As measured, La (P63/mmc) has a band gap of 0 eV (a metal, no gap). We ran RPBE on dhcp lanthanum and found that its theoretical band gap is 0.00 eV.
When ScGe2SbTe5 (P3m1) (under biaxial strain of +1% in the (0001) plane) is calculated with PBE0, the theoretical band gap is 1.24 eV.
We ran DFT (PBE) on Ni2Cu5 (C2/m) (under biaxial strain of -2% in the (001) plane) and found that its theoretical band gap is 0.00 eV.
As measured, unstrained Gd2CuO4 (I4/mmm) has a band gap of 1.41 eV (powder, diffuse reflectance). We ran DFT (PBE) on Gd2CuO4 (gadolinium cuprate) (I4/mmm) (under biaxial strain of -1.5% in the (001) plane) and found that its theoretical band gap is 0.00 eV.
When HfWO5 (Cm) (under biaxial strain of +1% in the (100) plane) is calculated with DFT (PBEsol), the theoretical band gap is 0.83 eV.
We ran HSE06@PBE on ordered Ge0.375Si0.625 (Amm2) (uniaxial [010] strain of -1.6%) and found that its theoretical band gap is 0.85 eV.
When Ru4GeSi3 (R3) is calculated with GW (G0W0 from PBE) (remark: doubtful: the step to a band edge, which was taken from another method's bands, may not hold here), the theoretical band gap is 0.30 eV.
When TaW2N3 (R32) (+3% biaxial strain in the (0001) plane, other dimensions held) is calculated with DFT-LDA, the theoretical band gap is 0.00 eV.
We ran WC on WCu (Pm-3m) and found that its theoretical band gap is 0.00 eV.
We ran r2SCAN meta-GGA on NbMoC2 (Pmm2) (+1% biaxial strain in the (001) plane) and found that its theoretical band gap is 0.00 eV.
As measured, AlP (F-43m) has a band gap of 2.5 eV (sphalerite, 298 K). When cubic aluminum phosphide is calculated with RPBE, the theoretical band gap is 1.72 eV.
When W2PtNi (Pmmm) (under biaxial strain of +1% in the (001) plane) is calculated with DFT (PBE), the theoretical band gap is 0.00 eV.
In experiments on YNbO4 (C2/c), the band gap is 4.1 eV. We ran HSE06@PBE on YNbO4 (yttrium niobate) (P2/c) and found that its theoretical band gap is 5.36 eV.
When ZrSnS2Se2 (C2) is calculated with PBE0@PBE, the theoretical band gap is 2.75 eV.
We ran DFT (PBE) on MgTiSc2 (Pmm2) (at 8 GPa) and found that its theoretical band gap is 0.00 eV.
When TaTi2C2Si (P-6m2) is calculated with DFT (PBE), the theoretical band gap is 0.00 eV.
When In2GaP3 (I-4m2) is calculated with TASK, the theoretical band gap is 1.99 eV.
We ran rev-vdW-DF2 on Hg6S5Se (P-4m2) and found that its theoretical band gap is 0.00 eV.
We ran LDA+U on BiMn2ScO6 (R3) (under biaxial strain of -0.8% in the (0001) plane) and found that its theoretical band gap is 0.41 eV.
When AlSbO4 (aluminum antimonate) (P3_121) is calculated with HSE06 hybrid DFT, the theoretical band gap is 4.42 eV.
As measured, HfO2 (amorphous) has a band gap of 5.7 eV (electron energy loss spectroscopy). We ran GW (G0W0 from PBE) on tetragonal hafnium oxide and found that its theoretical band gap is 6.13 eV.
When HfSSe (P3m1) (under biaxial strain of -2.4% in the (0001) plane) is calculated with HSE06 hybrid DFT, the theoretical band gap is 0.80 eV.
We ran DFT-LDA on ordered NbW0.5Mo0.5S4 (Pmm2) (under biaxial strain of +3% in the (010) plane, other dimensions fixed) and found that its theoretical band gap is 0.00 eV.
When ordered LiCl0.8Br0.2 (Immm) (pressure: 7.5 GPa) is calculated with revPBE, the theoretical band gap is 6.76 eV.